Simulation summary

| crystal | space group | case | theory | remark | result | observed |
|---|---|---|---|---|---|---|
| trigonal Te | P3121 | - | DFT-LDA | - | elastic constant C44 49.26 GPa; Poisson's ratio (Hill average) 0.271; longitudinal speed of sound in a polycrystal 3.380 km/s; transverse speed of sound in a polycrystal 1.894 km/s; elastic Debye temperature 198.2 K | C44 = 31 GPa, Poisson's ratio = 0.33 (hexagonal), longitudinal speed of sound = 2610 m/s (hexagonal, 293 K), transverse speed of sound = 1.41 km/s (polycrystal, 98% dense, ultrasonic pulse-echo), Debye temperature = 152 K (calorimetric, limit T to 0 K) |
| As2CrFe | P-3m1 | - | MACE-MPA-0 (machine-learned potential) | doubtful: it relaxed to a cell whose proportions differ from the given one's by over 8% | elastic constant C44 119.7 GPa; Poisson's ratio (Hill average) 0.278; longitudinal speed of sound in a polycrystal 4.611 km/s; transverse speed of sound in a polycrystal 2.556 km/s; elastic Debye temperature 343.2 K | - |
| Mo3Ni | Pm-3m | - | PW91 | - | elastic constant C44 133.6 GPa; Poisson's ratio (Hill average) 0.352; longitudinal speed of sound in a polycrystal 5.893 km/s; transverse speed of sound in a polycrystal 2.815 km/s; elastic Debye temperature 386.6 K | - |
| CrO6W | P4/mmm | - | PET-MAD-S 1.6 (machine-learned potential) | - | elastic constant C44 75.82 GPa; Poisson's ratio (Hill average) 0.265; longitudinal speed of sound in a polycrystal 8.468 km/s; transverse speed of sound in a polycrystal 4.790 km/s; elastic Debye temperature 679.2 K | - |
| MoN3W2 | P-62c | - | PET-MAD-S 1.6 (machine-learned potential) | - | elastic constant C44 93.95 GPa; Poisson's ratio (Hill average) 0.326; longitudinal speed of sound in a polycrystal 5.988 km/s; transverse speed of sound in a polycrystal 3.045 km/s; elastic Debye temperature 470.1 K | - |
| ordered BaZr0.5Hf0.5O3 | P4/mmm | - | PET-MAD-S 1.6 (machine-learned potential) | - | elastic constant C44 90.78 GPa | - |
| BiO6ScTi2 | R3 | - | SevenNet-0 (machine-learned potential) | doubtful: it relaxed to a cell whose proportions differ from the given one's by over 8% | elastic constant C44 46.06 GPa | - |
| cinnabar-type cadmium telluride | - | same cell size and shape as HgTe | PET-MAD-S 1.6 (machine-learned potential) | doubtful | elastic constant C44 16.37 GPa; Poisson's ratio (Hill average) 0.306; longitudinal speed of sound in a polycrystal 2.997 km/s; transverse speed of sound in a polycrystal 1.585 km/s; elastic Debye temperature 163.9 K | unstrained CdTe (F-43m): Poisson's ratio = 0.4; unstrained CdTe (zincblende, F-43m): longitudinal speed of sound = 3.4 km/s (300 K), transverse speed of sound = 1.7 km/s (300 K), Debye temperature = 160 K (calorimetric, low-temperature limit) |
| AgCuIn4 | I422 | - | MACE-MPA-0 (machine-learned potential) | - | elastic constant C44 8.37 GPa | - |
| O3SnZr | R3m | - | SevenNet-l3i5 (machine-learned potential) | - | elastic constant C44 30.88 GPa; Poisson's ratio (Hill average) 0.337; longitudinal speed of sound in a polycrystal 5.400 km/s; transverse speed of sound in a polycrystal 2.679 km/s; elastic Debye temperature 360.4 K | - |
| InGaSb2 | P3m1 | - | PET-OMat-S (machine-learned potential) | - | elastic constant C44 17.80 GPa; Poisson's ratio (Hill average) 0.272; Vickers hardness (empirical estimate) 3.152 GPa; longitudinal speed of sound in a polycrystal 3.537 km/s; transverse speed of sound in a polycrystal 1.980 km/s; elastic Debye temperature 203.8 K | - |
| CuAu-ordered GaAs0.5Sb0.5 | P-4m2 | same cell size and shape as Al2AsSb | PET-OMat-S (machine-learned potential) | - | elastic constant C44 42.16 GPa; Poisson's ratio (Hill average) 0.241; longitudinal speed of sound in a polycrystal 4.299 km/s; transverse speed of sound in a polycrystal 2.513 km/s; elastic Debye temperature 277.4 K | - |
| Ge4PbSn5 | R3m | - | GFN1-xTB (tight binding) | - | elastic constant C44 17.47 GPa | - |
| ordered Na3OCl0.5I0.5 | P4/mmm | - | MACE-MPA-0 (machine-learned potential) | - | elastic constant C44 21.33 GPa | - |
| AlCo2Cu | P3m1 | - | EAM (force field) | - | elastic constant C44 33.64 GPa; Poisson's ratio (Hill average) 0.320; longitudinal speed of sound in a polycrystal 4.444 km/s; transverse speed of sound in a polycrystal 2.284 km/s; elastic Debye temperature 329.5 K | - |
| CoNi6Pt | P4/mmm | - | SevenNet-l3i5 (machine-learned potential) | - | elastic constant C44 110.6 GPa; Poisson's ratio (Hill average) 0.343; longitudinal speed of sound in a polycrystal 5.588 km/s; transverse speed of sound in a polycrystal 2.732 km/s; elastic Debye temperature 404.8 K | - |